Computed values

We ran PET-OMat-S (machine-learned potential) on In2 Ni1 Pd1 (space group C2/m) (remark: without LO-TO splitting) and found that its highest Γ-point phonon frequency is 226 cm^-1.
We ran LDA on In2 S1 Te2 (space group R-3m) (remark: without LO-TO splitting) and found that its highest Γ-point phonon frequency is 187 cm^-1.
When a 2D sheet of tantalum disulfide (+2% in-plane biaxial strain) is calculated with CHGNet 0.3.0 (machine-learned potential) (remark: without LO-TO splitting), the highest Γ-point phonon frequency is 345 cm^-1.
We ran PBEsol on a 2D sheet of ordered Sn0.5Ge0.5Se2 (-2.4% in-plane biaxial strain) (remark: without LO-TO splitting) and found that its highest Γ-point phonon frequency is 294 cm^-1.
We ran LDA on Ge5 Si1 (space group P-3m1) (-3% biaxial strain in (0001), no Poisson relaxation) (remark: without LO-TO splitting) and found that its highest Γ-point phonon frequency is 422 cm^-1.
We ran MACE-MPA-0 (machine-learned potential) on ordered Ba0.5Sr0.5ZrO3 (space group Amm2) (remark: without LO-TO splitting) and found that its highest Γ-point phonon frequency is 748 cm^-1.
When ordered AlSb0.25As0.75 (space group P-43m) is calculated with TPSS (remark: without LO-TO splitting), the highest Γ-point phonon frequency is 383 cm^-1.
When Fe1 In2 O6 Ti1 (space group P-6m2) is calculated with PET-OMat-S (machine-learned potential) (remark: without LO-TO splitting), the highest Γ-point phonon frequency is 605 cm^-1.
We ran PET-OMAD-S+D3(BJ) (machine-learned potential) on HgZnSeTe (space group R3m) (+1% uniaxial strain along [11-20]) (remark: without LO-TO splitting) and found that its highest Γ-point phonon frequency is 218 cm^-1.
We ran PBE on ordered Mg0.5Zn0.5O (space group Pmn21) (under uniaxial strain of -3% in the [010] direction) (remark: without LO-TO splitting) and found that its highest Γ-point phonon frequency is 536 cm^-1.
We ran rVV10 on ordered GeS0.5Se0.5 (space group Pmn21) (remark: without LO-TO splitting) and found that its highest Γ-point phonon frequency is 287 cm^-1.
We ran PBE on titanium orthosilicate (space group I-4) (using the SnSiO4 cell parameters) (remark: without LO-TO splitting) and found that its highest Γ-point phonon frequency is 1019 cm^-1.
We ran PBE on diamond cubic tin (remark: without LO-TO splitting) and found that its highest Γ-point phonon frequency is 174 cm^-1. Measurements on Sn (alpha (diamond cubic), Fd-3m) find a highest zone-centre phonon of 196.7 cm⁻¹ (film, 300 K, Raman mapping).
We ran PET-OMat-S (machine-learned potential) on PTO (space group P63/mmc) (remark: without LO-TO splitting) and found that its highest Γ-point phonon frequency is 804 cm^-1. In experiments on PbTiO3 (tetragonal, P4mm), the highest zone-centre phonon is 794 cm⁻¹ (single crystal, A1(LO3) mode, Raman).
We ran PBEsol on Au1 In1 Sb2 (space group P3m1) (remark: without LO-TO splitting) and found that its highest Γ-point phonon frequency is 170 cm^-1.
We ran PET-OMat-S (machine-learned potential) on Mo1 Ni1 (space group R-3m) (remark: without LO-TO splitting) and found that its highest Γ-point phonon frequency is 219 cm^-1.
When ScP (space group Fm-3m) (on the lattice of ScAs) is calculated with PET-MAD-S 1.6 (machine-learned potential) (remark: without LO-TO splitting), the highest Γ-point phonon frequency is 239 cm^-1.
When F6 Pd1 Rb2 (space group Fm-3m) is calculated with r²SCAN (remark: without LO-TO splitting), the highest Γ-point phonon frequency is 597 cm^-1.
When Ca1 Mn1 Se2 (space group I41/amd) is calculated with PBE (remark: without LO-TO splitting), the highest Γ-point phonon frequency is 241 cm^-1.
When rhombohedral Al4C3 (space group R-3m) is calculated with PBE (remark: without LO-TO splitting), the highest Γ-point phonon frequency is 845 cm^-1. In the lab, Al4C3 (R-3m) shows a highest zone-centre phonon of 864 cm⁻¹ (the highest of six Raman-active modes, at room temperature, by Raman spectroscopy, on a powder).
When ordered Hf0.5Zr0.5N (space group P4/nmm) is calculated with PBEsol (remark: without LO-TO splitting), the highest Γ-point phonon frequency is 538 cm^-1.
We ran PET-MAD-S 1.6 (machine-learned potential) on rocksalt zirconium nitride (space group Fm-3m) ((001) plane strained biaxially by +2%) (remark: without LO-TO splitting) and found that its highest Γ-point phonon frequency is 488 cm^-1.
We ran PBEsol on Y4AgHg2In (space group R-3m) (remark: without LO-TO splitting) and found that its highest Γ-point phonon frequency is 145 cm^-1.
When ordered Hg0.5Cd0.5Se (space group P3m1) is calculated with PBE (remark: without LO-TO splitting), the highest Γ-point phonon frequency is 170 cm^-1.
When yttrium orthoaluminate (space group R-3c) (under an applied pressure of 2.5 GPa) is calculated with PET-MAD-S 1.6 (machine-learned potential) (remark: without LO-TO splitting), the highest Γ-point phonon frequency is 789 cm^-1.
We ran PET-MAD-S 1.6 (machine-learned potential) on Na2TlAlCl6 (space group P4/mmm) (remark: without LO-TO splitting) and found that its highest Γ-point phonon frequency is 586 cm^-1.
When As1 Ga1 In2 Sb2 (space group P3m1) is calculated with PET-OMat-S+D3(BJ) (machine-learned potential) (remark: without LO-TO splitting), the highest Γ-point phonon frequency is 209 cm^-1.
We ran PBE on zincblende zinc sulphide (space group F-43m) (under uniaxial strain of +1% in the [110] direction, other dimensions fixed) (remark: without LO-TO splitting) and found that its highest Γ-point phonon frequency is 258 cm^-1. Measurements on unstrained ZnS (F-43m) find a highest zone-centre phonon of 277.5 cm⁻¹ (16 K, Raman scattering).
When Ti1 W1 (space group Cmmm) ([010], [100] shear strain component = +1.2%) is calculated with PBE (remark: without LO-TO splitting), the highest Γ-point phonon frequency is 229 cm^-1.
When LiAg2Al (space group P4/mmm) (+1.5% biaxial strain in the (001) plane) is calculated with BLYP (remark: without LO-TO splitting), the highest Γ-point phonon frequency is 296 cm^-1.
When Al3 As4 Ga2 N1 (space group I-4m2) is calculated with GFN1-xTB (tight binding) (remark: without LO-TO splitting), the highest Γ-point phonon frequency is 387 cm^-1.
We ran PBEsol on Cu2 Ga1 O4 Sc1 (space group P-3m1) (remark: without LO-TO splitting) and found that its highest Γ-point phonon frequency is 749 cm^-1.